{"formula": "MgCr2O4", "sg": "Fd-3m", "xc": "r2SCAN meta-GGA", "largest atomic moment [μB]": 2.41, "magnetisation [T]": 0.00, "lead of parallel spins over the best other order [meV per magnetic atom]": -38.3, "observed": "ordered moment 2.63 μB (for Cr, 4.2 K)"}
{"formula": "Co2SiP4S", "sg": "C2/m", "xc": "DFT (PBE)", "density [g/cm³]": 4.28, "energy above competing phases [meV/atom]": 84, "cohesive energy [eV/atom]": 4.44, "states at Fermi level [per eV per atom]": 0.04}
{"formula": "RbMgBr3", "sg": "P4/mbm", "xc": "r2SCAN meta-GGA", "formation energy [eV per atom]": -1.82}
{"formula": "delafossite AgCrO2", "sg": "R-3m", "xc": "r²SCAN+rVV10", "computed least direct gap [eV]": 1.77, "observed": "smallest direct gap 2.9 eV (powder, diffuse reflectance)"}
{"formula": "TlOBr", "sg": "R-3m", "case": "orbitals: Br O Tl", "xc": "r²SCAN+rVV10", "share of Tl p at the top of a free layer's filled states [%]": 0.0, "share of Br s at the bottom of a free layer's empty states [%]": 2, "share of Br p at the bottom of a free layer's empty states [%]": 46, "share of O s at the bottom of a free layer's empty states [%]": 6, "share of O p at the bottom of a free layer's empty states [%]": 5, "share of Tl s at the bottom of a free layer's empty states [%]": 40}
{"formula": "MnCrF6", "sg": "P21/c", "xc": "r²SCAN+U", "formation energy [eV per atom]": -2.91}
{"formula": "Tl2AgTaS4", "sg": "Fddd", "xc": "r²SCAN+rVV10", "formation energy [eV per atom]": -0.71}
{"formula": "Ca2LaRuO6", "sg": "P21", "xc": "r2SCAN meta-GGA", "density [g/cm³]": 5.22, "energy above competing phases [meV/atom]": -21, "cohesive energy [eV/atom]": 5.86}
{"formula": "Er2NiSb2", "sg": "R3m", "xc": "r2SCAN meta-GGA", "formation energy [eV per atom]": -1.13}
{"formula": "Tm4NiGe3", "sg": "Cm", "xc": "DFT (PBE)", "density [g/cm³]": 9.18, "energy above competing phases [meV/atom]": 78, "states at Fermi level [per eV per atom]": 0.92}
{"formula": "lead sulfide", "sg": "Ima2", "xc": "DFT (PBE)", "density [g/cm³]": 4.07, "energy above competing phases [meV/atom]": 141, "cohesive energy [eV/atom]": 3.41, "observed": "PbS (Fm-3m): cohesive energy 570 kJ/mol, or 2.95 eV per atom (heats of formation); PbS (cubic, Fm-3m): density 7.5 g/cm³"}
{"formula": "Tl2HgSb2Te5", "sg": "R3m", "case": "start: r²SCAN", "xc": "GW (G₀W₀@r²SCAN)", "computed band gap [eV]": 0.86}